DFT results

rhombohedral Pb4Sb2S5Te2 (R-3m), ε_[1-100] = -2.4%, uniaxial by vdW-DF-cx -> atomic volume 27.6 A^3/atom
cubic barium stannate (Pm-3m), +2.4% (110) biaxial strain by rigid-ion Morse (force field) -> atomic volume 14.5 A^3/atom; vs experiment: unstrained BaSnO3 (Pm-3m): volume 13.87 Å³/atom (diffraction)
YScO3 (I4/mcm) by DFT-r2SCAN -> atomic volume 12.3 A^3/atom
rhombohedral MoAsBr (R3m), under 0.5 GPa pressure by r²SCAN+rVV10 -> atomic volume 20.5 A^3/atom
fluorite-type cobalt disilicide (Fm-3m), under 6 GPa pressure by DFT (LDA) -> atomic volume 12.0 A^3/atom; vs experiment: CoSi2 (Fm-3m) at ambient pressure: volume 12.87 Å³/atom (diffraction)
rhombohedral Fe2O3 (ferric oxide) (R-3c) by PET-OMat-S (machine-learned potential) -> atomic volume 10.6 A^3/atom; vs experiment: volume 10.06 Å³/atom (diffraction)
MgAl2TiO6 (R-3) by revPBE -> atomic volume 10.4 A^3/atom
Cu3Al (P-3m1) by DFT-PBE -> atomic volume 12.8 A^3/atom